First-principles data

| crystal | symmetry | system | functional | remark | result | experiment |
|---|---|---|---|---|---|---|
| GeBiTe2 | P2/m | - | PBEsol | - | bulk modulus 53 GPa | - |
| ordered Zr0.25Ti0.75N | Cmmm, No. 65 | Mo substitutional on Zr (MoZr), 1 out of 4 | r2SCAN | doubtful: it includes the strain energy of another functional's geometry | substitution energy 2.72 eV | - |
| PtCdPb (100) surface | P4/nmm, No. 129 | 14.2 Å slab | PBE | - | mean distance to the nearest neighbour 2.779 Å; distance between the film's outermost nuclei 12.44 Å; shortest distance between two atoms 2.695 Å | - |
| In2Ga3AlN6 | P3m1 | C substituting for N (site 6 of 6), 1 in 24 | PBEsol | doubtful | theoretical widest gap near the Fermi level 0.498 eV | - |
| MgCuPI | Pmm2 | - | LAK | doubtful | density of states within about 0.4 eV of the Fermi level 0.371 states/eV per atom | - |
| ordered Hf0.8Zr0.2C (110) surface | C2/m, No. 12 | 6.2 Å slab | PBE | - | work function 3.58 eV | - |
| ordered CoGe0.5Si0.5 (001) surface | P2_1, No. 4 | 13.7 Å slab | PBEsol | doubtful: it includes the strain energy of another functional's geometry | surface energy 2.23 J/m² | - |
| Li4NH (110) surface | I4_1/a, No. 88 | 6.8 Å slab | r2SCAN | - | distance between the film's outermost nuclei 5.425 Å; shortest distance between two atoms 1.842 Å | - |
| CuZnSTe (11-20) surface | R3m, No. 160 | 3.8 Å slab | MACE-MPA-0 (machine-learned potential) | - | surface energy 0.25 J/m² | - |
| ordered In0.5Ga0.5Se | - | atomically thin sheet | PBEsol | - | ionization potential 5.94 eV | - |
| WMoSeS3 | P3m1, No. 156 | - | rev-vdW-DF2 | - | volume 18.5 Å³ per atom | - |
| Co | Fm-3m | neutral Co vacancy, 27-atom cell | LDA | - | density of states within about 0.4 eV of the Fermi level 1.299 states/eV per atom; spin polarisation near the Fermi level -45.36 %; net spin moment of the cell 41.16 μB; largest spin moment on one atom 1.639 μB | - |
| Cd5ZnO6 | P-3m1, No. 164 | - | r2SCAN | - | lattice constant a 3.282 Å; lattice constant c 16.19 Å | - |
| YNiSb | F-43m, No. 216 | neutral Ni-on-Sb antisite (NiSb), 24-atom supercell | B3LYP | doubtful: the moment doesn't fit the electron count, so bands are partly filled on this k-mesh | theoretical gap between filled and empty levels 0.000 eV; net spin moment of the cell 0.750 μB; largest spin moment on one atom 0.637 μB | - |
| Cd4Hg2SSe5 | P3m1, No. 156 | I substitutional on Se (ISe) (site 2 of 5), 1 out of 15 | PBE | - | substitution energy 0.57 eV | - |
| BiSbTe3 | C2/m, No. 12 | atomically thin sheet, 1 monolayer | HSE06 | - | theoretical smallest direct gap 1.429 eV | - |
| MnCoS2 | P-3m1 | - | PBE | doubtful: it includes the strain energy of another functional's geometry | energy of formation -0.44 eV per atom | - |
| Li2GeO3 (110) surface | Cmc2_1, No. 36 | 14.3 Å slab | PBE | - | ionization potential 5.99 eV | - |
| PbS | - | atomically thin sheet | PBE | - | ionization potential 4.21 eV | - |
| AlGaO3 | Pm, No. 6 | - | PW91 | doubtful: it includes the strain energy of another functional's geometry | energy of formation -2.40 eV per atom | - |
| W3MoO12 | P4 | N substituting for O (site 6 of 6), 4.17% N | PBEsol | - | net spin moment of the cell 1 μB; largest spin moment on one atom 0.402 μB | - |
| Ti3MoN2 (100) surface | Imm2, No. 44 | 4.2 Å slab | PBE | - | work function 3.44 eV | - |
| WMoS2Se2 | Cm | - | optB88-vdW | - | theoretical smallest direct gap 1.421 eV | WMoS2Se2 (alloy, P63/mmc): optical gap 1.74 eV (nanostructure, UV-Vis absorbance) |
| Bi2O2Se (101) surface | I4/mmm, No. 139 | 7.4 Å slab | PBEsol | - | electron affinity 3.07 eV | - |